Simulation summary

MACE-MPA-0 (machine-learned potential) predicts that monoclinic TaLaSr₂O₆ (No. 12) (under biaxial strain of -2% in the (001) plane) has a V/N of 15.2 Å³/atom.
DFT (PBEsol) gives monoclinic ULi₂O₃ (No. 12) a V/N of 11.4 Å³/atom.
DFT (PBEsol) predicts that rhombohedral PbMo₃Nb₃Ge (No. 146) (+2% uniaxial strain parallel to [0001]) has a V/N of 16.8 Å³/atom.
DFT-LDA gives Ge7Si (Cm) a V/N of 22.2 Å³/atom.
HISS gives Hf6CSb (R-3) a V/N of 20.1 Å³/atom.
optB88-vdW gives C5H4N2O2 (P21/m) (-3% uniaxial strain along [010]) a V/N of 9.3 Å³/atom. When unstrained C5H4N2O2 (P21/m) is measured, the volume is 10.17 Å³/atom (293 K, diffraction).
HSE06 hybrid DFT gives cubic PtBa₄ (No. 221) (under biaxial strain of +1.5% in the (001) plane) a V/N of 53.8 Å³/atom.
DFT (PBEsol) gives cubic Mg₆W (No. 225) a V/N of 21.6 Å³/atom.
DFT (PBEsol) gives trigonal PdCoSrO₆ (No. 162) (+1% uniaxial strain parallel to [0001]) a V/N of 12.9 Å³/atom.
r2SCAN+rVV10 gives orthorhombic Ni₄Y₃Ge₄ (No. 71) a V/N of 16.5 Å³/atom.
DFT (PBEsol) gives ZnRhSi2 (P4/nmm) (+3% uniaxial strain along [010]) a V/N of 14.4 Å³/atom.
r2SCAN meta-GGA predicts that PbZnTe2 (P3m1) has a V/N of 36.4 Å³/atom.
MACE-MPA-0 (machine-learned potential) predicts that tetragonal CdPd₂La₂ (No. 127) has a V/N of 25.3 Å³/atom.
r2SCAN meta-GGA gives Nb4W2Si3Ge (Cm) a V/N of 15.5 Å³/atom.
DFT-LDA gives tetragonal ordered Ga₀.₈Al₀.₂As (No. 82) (under biaxial strain of +0.5% in the (001) plane) a V/N of 22.3 Å³/atom.
r2SCAN meta-GGA predicts that orthorhombic PtPdMo (No. 65) has a V/N of 15.1 Å³/atom.
HSE06 hybrid DFT predicts that orthorhombic Al₆AgNiRu₂ (No. 38) has a V/N of 13.8 Å³/atom.
PET-OMAD-S (machine-learned potential) predicts that orthorhombic Ga₂BPAs₂ (No. 44) has a V/N of 18.3 Å³/atom.
r2SCAN meta-GGA predicts that MgSnP2O8 (C2/m) (+1% biaxial strain in the (010) plane) has a V/N of 11.5 Å³/atom.
SevenNet-0 (machine-learned potential) predicts that rhombohedral SnHgSe (No. 160) has a V/N of 37.8 Å³/atom.
DFT (PBEsol) gives rhombohedral elemental mercury a V/N of 25.1 Å³/atom. In the lab, it shows a volume of 23.35 Å³/atom (diffraction).
DFT (PBEsol) predicts that tetragonal AuCuSr₄As₂ (No. 123) (ordered, space group P4/mmm, 100% unlike pairs) has a V/N of 26.1 Å³/atom.
DFT (PBEsol) predicts that tetragonal NbZr₂CrN₄ (No. 119) has a V/N of 10.8 Å³/atom.
DFT (PBEsol) gives monoclinic HgCu₂GeSe₃Te (No. 8) (+2.4% uniaxial strain parallel to [010]) a V/N of 24.3 Å³/atom.